First-principles data

Q: What does DFT (LDA) give for Sc₂AsPO₆ (R3m)?
A: The highest zone-centre vibration of the computed cell is 847.8 cm⁻¹, the hole mass (harmonic mean over directions) is 3.943 m_e, the shear modulus (Hill average) is 30.00 GPa, the Young's modulus (Hill average) is 81.83 GPa, the elastic constant C11 is 197.9 GPa and the elastic constant C12 is 127.3 GPa.

As measured, BeO (wurtzite, P63mc) has a band gap of 10.6 eV.
Q: What does B3PW91 give for zinc-blende BeO?
A: The calculated band gap is 9.00 eV.

Q: What does DFT-HSE06 give for SrMnCuP₂ (I4̄m2) (remark: not the ground state; doubtful)?
A: The lowest optical phonon at the zone centre (negative if imaginary) is 97.23 cm⁻¹.

Task: estimate the HISS result for SrZnSeO5 (C2/c) (on the lattice of SrZnTeO5).
Answer: lowest optical phonon at the zone centre (negative if imaginary) -261.3 cm⁻¹

Q: What does r2SCAN+rVV10+SOC give for CuHg2GaS4 (I-4)?
A: The volume is 21.5 Å³/atom.

Q: What does mBEEF give for Mo₂S₃Se (Imm2) (remark: doubtful: it includes the strain energy of another functional's geometry)?
A: The energy of formation is -0.55 eV/atom.

Q: What does DFT-r2SCAN give for Mg₂GaPN₄ (Pmn2₁)?
A: The lattice constant a is 6.144 Å, the lattice constant b is 5.633 Å, the lattice constant c is 5.075 Å, the density is 3.882 g/cm³, the mean distance to the nearest neighbour is 1.780 Å and the shortest distance from N to its first shell of neighbours is 1.642 Å.

Q: What does DFT-PBEsol give for TiAuAg₂ (I4/mmm)?
A: The bulk modulus is 144 GPa.

Task: estimate the PET-OMat-S (machine-learned potential) result for CsNa₂LaI₆ (R3).
Answer: elastic constant C44 3.49 GPa, Poisson's ratio (Hill average) 0.332, longitudinal speed of sound in a polycrystal 1.939 km/s, transverse speed of sound in a polycrystal 0.972 km/s and elastic Debye temperature 89.61 K

Task: estimate the DFT-PBEsol result for Ni₄LiCu (P2/m).
Answer: volume 10.6 Å³/atom

Q: What does PET-OMat-S (machine-learned potential) give for Ta₂VC (P6₃/mmc)?
A: The elastic constant C11 is 242.6 GPa, the elastic constant C12 is 265.6 GPa, the elastic constant C13 is 113.0 GPa, the elastic constant C33 is 326.0 GPa and the elastic constant C44 is 27.15 GPa.

Task: estimate the DFT-PBEsol result for Ti4Cr4C3N (I4mm).
Answer: density of states within about 0.4 eV of the Fermi level 0.410 states/eV per atom, shear modulus (Hill average) 157.3 GPa, Young's modulus (Hill average) 392.5 GPa, highest zone-centre vibration of the computed cell 687.3 cm⁻¹, energy of mixing from TiCrN and TiCrC in the P4/nmm structure -6.654 meV/atom and Poisson's ratio (Hill average) 0.248

Task: estimate the DFT (LDA) result for CdHgZn₂Te₄ (I4̄).
Answer: mean electron mass 0.05 m_e

Q: What does rMGGAC give for Mg₄AuTl (I422)?
A: The density of states within about 0.2 eV of the Fermi level is 0.326 states/eV per atom.

Q: What does DFT-PBEsol give for ScRhAu₂ (P4/mmm)?
A: The lowest optical phonon at the zone centre (negative if imaginary) is 98.86 cm⁻¹, the resistivity from phonons at 300 K (in the basal plane) is 14.38 μΩ cm, the resistivity from phonons at 300 K (along c) is 28.90 μΩ cm, the electron-phonon coupling constant λ is 0.150 and the electrons' mean free path at 300 K is 38.57 nm.

Task: estimate the PET-OMat-S (machine-learned potential) result for Ge₁₃C (I4̄m2).
Answer: energy of formation 0.19 eV/atom